Computed values

Compound  Symmetry  Functional  Cell volume per atom [Å³/atom]  observed
wurtzite AlP  P63mc  MACE-MPA-0 (machine-learned potential)  20.8  -
thallium aluminum fluoride (TlAlF4)  P4/mmm  r²SCAN  14.0  volume 13.87 Å³/atom (diffraction)
ordered InP0.6As0.4  R3m  PET-OMat-S (machine-learned potential)  27.7  -
PtNi2 intermetallic  P2/m  MEAM (force field)  12.4  -
ordered Sn0.1875Si0.125Ge0.6875  Pm  PBEsol  24.5  -
niobium palladium silicide (NbPdSi)  Pnma  PBE  15.3  -
Cs2SnI6 double perovskite  -  PBEsol  42.9  volume 43.67 Å³/atom (293 K, diffraction)
MgSiN2  R3m  PBE  11.1  -
AlGa3PAs2Sb  Cm  GFN1-xTB (tight binding)  24.1  -
Cd8SeSTe6  Cm  PBE  33.5  -
titanium tin oxide (Ti3SnO8)  R-3  MACE-MPA-0 (machine-learned potential)  10.2  -
hafnium lead silicide (Hf2PbSi)  Pmn21  PBE  21.2  -